We ran r2SCAN on ZnSnP14 in Pnma (under uniaxial strain of -3% in the [010] direction) and found that its uniaxial stress (tension positive) is -5.920 GPa.
When MgPb4SSe4 in I4/m ((001)-plane biaxial strain: -1%) is calculated with HSE06, the perpendicular strain ε⊥ along the (001) normal is 0.239 %.
We ran mBJ on Cs4BiSbO5 in Cm and found that its calculated band-gap energy is 3.69 eV.
When V4Nb5 in I4/mmm is calculated with r2SCAN, the electronic DOS in a window of about ±0.2 eV centered on the Fermi energy is 1.466 states/eV per atom.
When LuBiSi2O7 in C2 is calculated with rVV10 (remark: doubtful: it includes the strain energy of another functional's geometry), the E_form is -2.81 eV per atom.
When CuV2O6 in P-1 is calculated with PBEsol (remark: doubtful), the average electron effective mass is 3.07 mₑ.
When C4H4Cl2 in P-1 (P = 4.5 GPa) is calculated with r²SCAN+D3(BJ) (remark: doubtful), the directional harmonic mean hole mass ⟨1/mh*⟩⁻¹ is 1.777 mₑ.
We ran MACE-MPA-0 (machine-learned potential) on NiAuIn3 in P2/m and found that its atomic volume is 20.8 Å³ per atom.
When BaLi4Y4 in I4/mmm is calculated with HSE06, the atomic volume is 31.4 Å³ per atom.
When BaCrS2 in P4/nmm is calculated with r²SCAN+SOC, the net magnetic moment μ is 1.00 μB/atom.
When CaAgAs in P-6m2 is calculated with WC, the atomic volume is 22.6 Å³ per atom. Measurements on CaAgAs (P-62m) find a volume of 21.32 Å³/atom (diffraction).
We ran SevenNet-l3i5+D3(BJ) (machine-learned potential) on AgCdInSe3 in Cc and found that its Hill shear modulus is 11.19 GPa, its VRH Young's modulus is 31.19 GPa, its highest phonon frequency at q = 0 for the cell used in the calculation is 212.5 1/cm, its total energy minus that of the Cm configuration in which 71% of pairs are unlike is -0.702 meV per atom, its νH is 0.394 and its isotropic aggregate VP is 3.366 km s⁻¹.
When SrRh4P3 in P4/mmm is calculated with PBEsol (remark: without LO-TO splitting), the highest phonon wavenumber at q = 0 (without LO–TO splitting) is 404 1/cm.
When TaP in I41md ((100)-plane biaxial strain: +3%) is calculated with r2SCAN (remark: doubtful: two programs disagree under PBEsol), the optical constant k at λ = 589 nm is 2.336.
We ran r2SCAN on Pt4CoNi in P4/nmm (strained +1.5% in shear between [110] and [001]) and found that its net magnetic moment μ is 0.73 μB/atom.
When ordered GeS0.25Se0.5Te0.25 in I-42m is calculated with PET-OMat-S (machine-learned potential) (remark: doubtful: it relaxed to a cell whose proportions differ from the given one's by over 8%), the E_form is 0.04 eV per atom.